{"compound": "rutile GeO2(101) surface", "system": "9.6-Å-thick slab", "method": "PET-MAD-S 1.6 (machine-learned potential)", "surface energy [J/m2]": 1.73}
{"compound": "tetragonal MgMoO6Pb2", "space_group": "I4/m", "method": "PBEsol", "volume [Å³/atom]": 12.4}
{"compound": "NiPtZn2", "system": "slab model of the (110) surface, t_film ≈ 9 Å, surface ∥ parent {101}_tet, Cu replacing the outermost Ni", "method": "PBEsol", "mean distance to the nearest neighbour [Å]": 2.545, "height between the outermost atoms [Å]": 6.747, "distance from a replaced site to the nearest atom of the rest of the film [Å]": 2.512}
{"compound": "orthorhombic AgBr3Cl3Cs2In", "space_group": "Fmm2", "method": "HSE06@PBE", "theoretical band gap [eV]": 1.56}
{"compound": "rhombohedral MoNbO6V2", "space_group": "R3", "method": "PBE+D2", "remark": "doubtful: it includes the strain energy of another functional's geometry", "energy of mixing from V3MoO6 and Nb3MoO6 in the R3 structure [meV/atom]": 3.750}
{"compound": "rhombohedral ordered Hg0.8Zn0.2S(11-20) surface", "space_group": "R3m", "system": "6.2-Å-thick slab", "method": "HSE06+D4", "ionization energy [eV]": 6.28}
{"compound": "GeSiW", "system": "slab model of the (100) surface, thickness ≈ 8 Å, Sn substituted for the outermost Ge", "method": "PBEsol", "density of states within about 0.2 eV of the Fermi level [states/eV per atom]": 0.545}
{"compound": "fergusonite YNbO4", "space_group": "C2/c", "method": "r²SCAN", "theoretical widest gap near the Fermi level [eV]": 4.142, "theoretical gap between filled and empty levels [eV]": 4.142, "experimental value": "band gap = 4.4 eV (transmittance)"}
{"compound": "NbS2Te2W", "system": "free-standing 2D crystal", "method": "PBEsol", "energy of mixing from NbWS4 and NbWTe4 as such sheets [meV/atom]": -9.202}
{"compound": "hexagonal Mo3Se3Tl(0001) surface", "space_group": "P63/m", "system": "11.2-Å-thick slab", "method": "PBEsol", "mean distance to the nearest neighbour [Å]": 2.666, "distance between the film's outermost nuclei [Å]": 8.999, "shortest distance between two atoms [Å]": 2.470}
{"compound": "MoSTe", "system": "free-standing 2D crystal", "method": "PBEsol", "mean electron effective mass [m_e]": 0.64}
{"compound": "NbWSe4", "space_group": "P-3m1", "system": "Bi substituting for Nb, 25% Bi", "method": "r²SCAN+rVV10", "lattice constant a [Å]": 3.401, "lattice constant c [Å]": 26.42, "mean distance from the doped site to its 6 nearest neighbours [Å]": 2.887, "change in volume per atom [%]": 2.512}